Calculations on L21 AlCu2Ti (ε_[110] = -1.5%, uniaxial) with vdW-DF2 (remark: without LO-TO splitting) yield a highest zone-center phonon frequency of 259 cm⁻¹.

As measured, HfGeO4 (I41/a) has a volume of 10.34 Å³/atom (diffraction). Calculations on HfGeO4 (I-4m2) with mBEEF yield a volume of 12.1 Å³ per atom.

With PET-MAD-S 1.6+D3(BJ) (machine-learned potential), we obtain for BrNSrZn (R-3m) a volume of 18.5 Å³ per atom.

Calculations on InN2Sc (R3m) with DFT-PBEsol yield a long-wavelength refractive index (mean over directions) of 2.665.

With MS1, we obtain for Ir2MoTa (Pmmm) a density of states within about 0.2 eV of the Fermi level of 0.739 states/eV per atom and a mean Fermi velocity of 5.376 10⁵ m/s.

Calculations on C3N6Y2 (C2/m) with vdW-DF-C09 (remark: doubtful) yield a hole mass (harmonic mean over directions) of 1.415 m_e.

Calculations on AlNaTe2 (I-42d) with hybrid DFT (HSE06) yield a computed band gap of 3.14 eV.

Calculations on Br6K2LaRb (R3) (biaxially strained by +1% in the (0001) plane, cell otherwise fixed) with r²SCAN+D3(BJ) yield a mean electronic relative permittivity of 2.520, a long-wavelength refractive index (mean over directions) of 1.587 and a birefringence (extraordinary less ordinary index) of -0.004.

Calculations on Mg2O3S3ScW (P1) with WC yield a volume of 15.7 Å³ per atom.

With DFT (r2SCAN), we obtain for Cl6HgKNaPb (R3) a static dielectric constant of 12.8.

With DFT (LDA), we obtain for MoN3Sc (Ama2) a volume of 12.5 Å³ per atom.

With SevenNet-0 (machine-learned potential), we obtain for CaCl8Sr3 (I4/mmm) an elastic constant C44 of 7.94 GPa, a Poisson's ratio (Hill average) of 0.339, a longitudinal speed of sound in a polycrystal of 4.351 km/s, a transverse speed of sound in a polycrystal of 2.150 km/s and an elastic Debye temperature of 235.4 K.

With DFT-PBEsol, we obtain for CuGa2LiS2Se2 (C2) (remark: doubtful) a static dielectric constant of 10.1.

With PET-OMat-S (machine-learned potential), we obtain for S3Te4Zn7 (Imm2) a volume of 25.3 Å³ per atom.

With DFT (LDA), we obtain for MgZr2O5 (Cmcm) (remark: doubtful: it includes the strain energy of another functional's geometry) a formation energy of -3.61 eV per atom.

Calculations on AgAlSO5 (C2/c) with DFT-PBEsol yield a computed band gap of 2.44 eV.